Simulation summary

Within DFT-PBEsol, AlInN2 [R3m] (+1% biaxial strain in the (0001) plane) is found to have an atomic volume of 13.1 Å3/atom.

ordered ZnS₀.₅Se₀.₅ [P4̄m2] (+0.75% biaxial strain in the (001) plane) was studied in PET-OMat-S (machine-learned potential), where its atomic volume equals 22.0 Å3/atom.

Within MACE-MPA-0 (machine-learned potential), lead zirconium titanium oxide (Pb₂ZrTiO₆) [Pmm2] (+0.5% biaxial strain in the (001) plane) is found to have an atomic volume of 14.7 Å3/atom.

WSeS [Cm] (+1% biaxial strain in the (001) plane) was studied in PBE+D3(BJ), where its atomic volume equals 19.0 Å3/atom.

Within DFT (LDA), zincblende GaN (+0.75% uniaxial strain along [111]) is found to have an atomic volume of 11.6 Å3/atom. When unstrained GaN (P63mc) is measured, the volume is 11.52 Å³/atom (diffraction).

Within PET-MAD-S 1.6 (machine-learned potential), ordered Mg₀.₅Zn₀.₅Te [R3̄m] is found to have an atomic volume of 25.2 Å3/atom.

AsTaF8 [Cmmm] (at 1.5 GPa) was studied in PBE+D3(BJ), where its atomic volume equals 13.9 Å3/atom.

Within DFT-r2SCAN, titanium tungsten germanide (Ti₂WGe₆) [C222] (+1.5% biaxial strain in the (001) plane) is found to have an atomic volume of 15.8 Å3/atom.

Within DFT-PBEsol, MnHfCaSrO₆ [Pmmm] is found to have an atomic volume of 12.0 Å3/atom.

Within SevenNet-0 (machine-learned potential), hafnium tantalum nickel silicide (Hf₂TaNi₂Si₃) [Cm] (-1.6% biaxial strain in the (001) plane) is found to have an atomic volume of 14.6 Å3/atom.

Zn₃S₂Se [Cm] (Cm order) was studied in Stillinger-Weber (force field), where its atomic volume equals 21.0 Å3/atom.

ordered Sb₂S₁.₅Te₁.₅ [C2/m] (-2% biaxial strain in the (001) plane) was studied in PBE+D3(BJ), where its atomic volume equals 27.6 Å3/atom.